Computed values

SrSc2ZrO6 (P-3m1)
functional: PBEsol
volume: 13.5 Å³ per atom

rhombohedral LaAlO3, -1.6% uniaxial strain along [0001]
functional: r2SCAN
volume: 10.8 Å³ per atom
experiment: unstrained LaAlO3 (R-3c): volume = 10.85 Å³/atom (diffraction)

Br1 Cs1 F3 O1 Ta1 (P1, triclinic)
functional: SevenNet-l3i5+D3(BJ) (machine-learned potential)
volume: 23.4 Å³ per atom

Ta-Cr-Fe compound Ta2CrFe (Fm-3m, cubic)
functional: TM
volume: 14.2 Å³ per atom

K2GeBr4 (C2/m), -1% biaxial strain in the (001) plane
functional: LDA
volume: 28.8 Å³ per atom

cubic Laves phase GdNi2
functional: PBEsol
volume: 14.8 Å³ per atom

titanium vanadium aluminum nitride Ti3VAl2N2 (P3m1, trigonal)
functional: PBEsol
volume: 12.5 Å³ per atom

yttrium scandium indium nitride YSc2InN4 (P4/mmm, tetragonal), +1% biaxial strain in the (001) plane
functional: PBEsol
volume: 12.6 Å³ per atom

Ge2 La1 Ru2 Si4 Y1 (Amm2, orthorhombic)
functional: HSE06
volume: 17.9 Å³ per atom

beta-white P, at 1.5 GPa
functional: LDA
volume: 20.4 Å³ per atom
experiment: P (P-1) at ambient pressure: volume = 26.47 Å³/atom (158 K, diffraction)

rubidium lead cadmium selenide Rb2PbCd2Se4 (C2/m, monoclinic)
functional: r²SCAN+rVV10
volume: 30.7 Å³ per atom

RbLiF2 (Cmcm)
functional: r2SCAN
volume: 15.2 Å³ per atom
experiment: RbLiF2 (C2/c): volume = 15.92 Å³/atom (diffraction)